| crystal | symmetry | case | method | average volume per atom [Å^3/atom] | measured |
|---|---|---|---|---|---|
| Cd1 O2 Sn1 | P4mm, No. 99 | - | rev-vdW-DF2 | 17.4 | - |
| Mg1 O2 Zn1 | R3m, No. 160 | under biaxial strain of -1.2% in the (0001) plane | revPBE+D3 | 12.2 | - |
| N7 Nb1 Ti6 | R-3m, No. 166 | at 9 GPa | r²SCAN | 9.4 | - |
| Ge2 O5 Y2 | P-3m1, No. 164 | - | rev-vdW-DF2 | 14.7 | - |
| Be1 O4 Zn3 | Cm, No. 8 | - | GGA-PBE | 10.9 | - |
| Ni4 P2 Zr1 | P42/mnm, No. 136 | - | GGA-PBE | 12.3 | - |
| Cr1 S4 Ta1 | P-6m2, No. 187 | at 0.5 GPa | rev-vdW-DF2 | 17.5 | - |
| hexagonal WC | P-6m2, No. 187 | - | PET-OMat-S (machine-learned potential) | 10.6 | volume 10.38 Å³/atom (300 K, diffraction) |
| Co2 Ni1 Pt1 Si4 | Pm, No. 6 | - | r²SCAN | 12.5 | - |
| B2 C2 Cd3 Ge3 | P-6m2, No. 187 | at 6 GPa | r²SCAN | 14.8 | - |
| Cu3 Se1 Ta1 Te3 | R3m, No. 160 | under biaxial strain of +1.2% in the (10-10) plane | GGA-PBEsol | 24.8 | - |
| Ga2 Ge2 Se5 | P-3m1, No. 164 | - | rev-vdW-DF2 | 22.2 | - |
| Hg3 P2 | Pn-3m, No. 224 | - | r²SCAN | 25.1 | - |
| Cu3 Mn1 Ni4 | I4/mmm, No. 139 | - | MACE-MPA-0 (machine-learned potential) | 11.7 | - |
| Cd1 O2 Zn1 | R-3m, No. 166 | - | LDA | 11.0 | - |
| Hf1 S8 Zr3 | P4/mmm, No. 123 | at 5 GPa | GGA-PBEsol | 18.9 | - |
| Al4PAs3 | Amm2 | - | GFN1-xTB (tight binding) | 21.5 | - |
| wurtzite InSb | - | - | r²SCAN | 35.2 | InSb (F-43m): volume 34.12 Å³/atom (diffraction) |
| Ba1 Hf2 O6 Pb1 | P4/mmm, No. 123 | at 2.5 GPa | GGA-PBEsol | 14.0 | - |
| Al2 La1 O6 Y1 | I-42m, No. 121 | uniaxial strain ∥ [100]: -1.2% | GGA-PBEsol | 10.4 | - |
| BP | P-6m2 | started as P-6m2 | PBE+D3(BJ) | 15.4 | BP (F-43m): volume 11.77 Å³/atom (diffraction) |
| Li5 O5 Ta1 | C2/m, No. 12 | uniaxial strain ∥ [100]: +0.8% | optB88-vdW | 10.0 | - |
| L12 MnNi3 | Pm-3m | +2% uniaxial strain along [111] | MACE-MPA-0 (machine-learned potential) | 11.6 | unstrained MnNi3 (Pm-3m): volume 11.60 Å³/atom (diffraction) |
| cubic CdF2 | - | - | GGA-PBEsol | 13.1 | volume 13.03 Å³/atom (diffraction) |
| Cl1 F1 Sn1 | P63/mmc, No. 194 | - | GGA-PBEsol | 31.1 | Cl1 F1 Sn1 (Pnma): volume 22.59 Å³/atom (diffraction) |
| Co1 Li1 O4 P1 | Pnma, No. 62 | - | GGA-PBE | 10.2 | volume 10.12 Å³/atom (298 K, diffraction) |
| Ag1 Co1 | R-3m, No. 166 | - | GGA-PBEsol | 13.9 | - |
| Hf1 O6 Pb2 Ti1 | Fm-3m, No. 225 | - | AM05 | 12.9 | - |
| Ba4 Eu1 Ga5 Pb1 | Amm2, No. 38 | - | PBE+U | 30.9 | - |
| CdHgI4 | P-4m2 | - | PET-MAD-S 1.6+D3(BJ) (machine-learned potential) | 40.3 | - |
| wurtzite CdTe | P63mc | - | Stillinger-Weber (force field) | 34.4 | CdTe (F-43m): volume 34.01 Å³/atom (diffraction) |
| BeHgZn2Te4 | Pmm2 | Pmm2 order with 29% unlike pairs | GGA-PBEsol | 27.9 | - |